Mg2InSbN4 in Pmn21, #31, temperature: 300, mass of: Mg, mass: 118.0 by Boltzmann equation in r2SCAN, with Mg's mass set to 118 → average lattice thermal conductivity at 300 K (BTE, r2SCAN) with the atomic mass of one element changed 46.72 W/(m·K), r2SCAN Boltzmann-transport lattice thermal conductivity κ_l along the best-conducting direction at 300 K after mass substitution on one element 50.62 W/(m·K), r2SCAN BTE phonon thermal conductivity κ_ph in the direction of poorest heat conduction at 300 K, with one element assigned a different mass 41.44 W/(m·K), lattice thermal conductivity anisotropy κ_max/κ_min at 300 K with one element's mass changed (BTE, r2SCAN) 1.22, direction-averaged κ_L at 300 K without isotope scattering (r2SCAN phonon BTE, modified atomic mass for one element) 56.09 W/(m·K), r²SCAN BTE mode-averaged phonon linewidth normalized by frequency at 300 K with mass substitution on one element 0.32 %
YMgCo2Ni2 in Imm2, #44, (112)-oriented surface by r2SCAN → surface energy 1.87 J/m²
YMoN3 in C2/c, #15 by HSE06 → calculated direct band gap 3.20 eV
YZnGa in P63/mmc, #194 by r2SCAN → density 6.17 g/cm^3, E_compound − E_competing phases 24 meV atom⁻¹, cohesive energy (E_coh) 3.46 eV/atom, total density of states (TDOS) at E_F 0.39 per eV per atom
Cu2SiSe3 in Cc, #9, temperature: 600, bands: hse06, carriers: holes, doping: 19 by strained cells' stresses (r2SCAN+rVV10) → AMSET input longitudinal modulus 118 GPa
Ag2Ga2TeSe3 in C2 by r2SCAN → density 5.69 g/cm^3, E_compound − E_competing phases 9 meV atom⁻¹, cohesive energy (E_coh) 3.14 eV/atom
VSbO5 in C2/c, #15 by HSE06 → calculated E_g 3.50 eV
Li6MgPb2 in P-3m1, #164 by r2SCAN → ΔH_f -0.34 eV/atom
CsMg4Sb2P in P4/mmm, #123 by r2SCAN+rVV10 → bulk modulus B_0 29 GPa
YCrO3 in Pnma, #62, temperature: 600 by HSE06 (remark: without scattering by spins) → maximum directional lattice thermal conductivity κ_lat at T = 600 K (BTE with HSE06 force constants) 4.65 W/(m·K), average isotopically pure lattice thermal conductivity at 600 K (BTE, HSE06) 4.60 W/(m·K), lattice contribution to the a-axis thermal conductivity at 600 K (HSE06 + BTE) 4.61 W/(m·K), HSE06 phonon thermal conductivity in the b direction at 600 K from Boltzmann transport theory 4.52 W/(m·K), c-axis lattice thermal conductivity at 600 K from the Boltzmann transport equation with HSE06 4.65 W/(m·K)
Zr4Zn2O in C2/m, #12 by r2SCAN → volume per atom 17.5 Å³/atom
Na2PtSe2 in Cmc21, #36 by HSE06+D3 → ΔH_f -0.97 eV/atom
Mg2CdSe3 in Cc by a photodiode's simulation (drift-diffusion, with HSE06's gap and AMSET on r2SCAN's bands) → efficiency-bandwidth product 0.00 GHz, quantum efficiency at a wavelength of 470 nm 0.00 %
tusionite (MnSn(BO3)2) by HSE06 with independent particles → Abbe value based on the HSE06 electronic structure 53.6, electronic contribution to the relative permittivity from HSE06 bands at the independent-particle level 3.13, HSE06 absorption coefficient at 193 nm 5.58 per μm
Mg2ZnSeS2 in Cmc21, #36, (100)-oriented surface by r2SCAN → surface energy 0.49 J/m²
BaCu2SnSe4 in Ama2, #40 by r2SCAN → volume per atom 26.7 Å³/atom; vs measured: volume = 26.37 Å³/atom (298 K, diffraction)
Mg2SnSiN4 in I-42m, #121 by r2SCAN → volume per atom 12.1 Å³/atom
Ca2VN3 in C2/c, #15 by HSE06 → calculated E_g 2.75 eV
zircon-type LuVO4 in I41/amd, #141 by AMSET (on r2SCAN's bands) → electron mobility (μ_e) in the PD 12.6 cm2/V·s, μ_h (photodiode) 0.9 cm2/V·s
tetragonal BaO2 by r2SCANh → calculated direct band gap 3.50 eV, calculated E_g^SOC 3.49 eV, density 5.68 g/cm^3, E_compound − E_competing phases -233 meV atom⁻¹; vs measured: density = 5.43 g/cm³ (tetragonal)
CuIn2PSe2 in I-4m2, #119 by r2SCAN with independent particles and HSE06's gap, at long wavelengths → independent-particle birefringence Δn in the long-wavelength limit 0.095, n(0) (IPA) 2.95
SrReN3 in P21/c, #14 by r2SCAN+rVV10 with the gap of HSE06, with independent particles → extinction coefficient k of the film at 633 nm 0.00, film refractive index at 633 nm 2.76
Sc5Ti3N8 in R-3m, #166 by isotropic Eliashberg theory in r2SCAN → superconducting transition temperature from isotropic Eliashberg theory 0.6 K
Li5Cu2Fe5O12 in C2, #5 by r2SCAN+U+rVV10 → density 4.79 g/cm^3, E_compound − E_competing phases 36 meV atom⁻¹
ilmenite-type LiNbO3, temperature: 300, carriers: holes, doping: 19 by AMSET in r2SCAN → AMSET hole drift mobility at T = 300 K 10 cm2/V·s, thermoelectric power from AMSET for 10¹⁹ holes/cm³ at 300 K 501 μV/K, AMSET power factor S²σ at optimal hole doping at 300 K 49.4 μW/(cm K²)
smithsonite (ZnCO3) in R-3c, #167, temperature: 300 by HSE06 → c-axis lattice thermal conductivity at 300 K from the Boltzmann transport equation with HSE06 4.33 W/(m·K); vs measured: thermal conductivity = 2.56 W/(m K) (smithsonite, 298 K)
Zn3Mn9O16 in P-4m2, #115 by HSE06 → calculated direct band gap 2.78 eV
La6Pd13Zn4 in Im-3m, #229 by r2SCAN with the coupling to phonons → linear specific heat coefficient γ_el (r2SCAN, incl. any SOC correction) 25.20 mJ/(mol K²)
HfZrN2 in P4/mmm, #123 by r2SCAN → volume per atom 11.8 Å³/atom
Bi3FeMo2O12 in C2/c, #15, temperature: 600 by Boltzmann equation in r2SCAN+U (remark: without scattering by spins) → average lattice thermal conductivity at 600 K from the Boltzmann transport equation with r2SCAN+U 1.11 W/(m·K), smallest principal value of the lattice thermal conductivity tensor at 600 K from the Boltzmann transport equation with r²SCAN+U 0.93 W/(m·K), lattice thermal conductivity anisotropy κ_max/κ_min at 600 K (r2SCAN+U, BTE) 1.42
Mn3V2O8 in Cmce by Meep, on r2SCAN+U with the gap of HSE06 → WGP extinction ratio at 365 nm 6.4 dB, transmission of the wire grid at 365 nm 85 %
tetragonal As2O5, (100)-oriented surface by r2SCAN+rVV10 → valence band maximum below the vacuum level 9.35 eV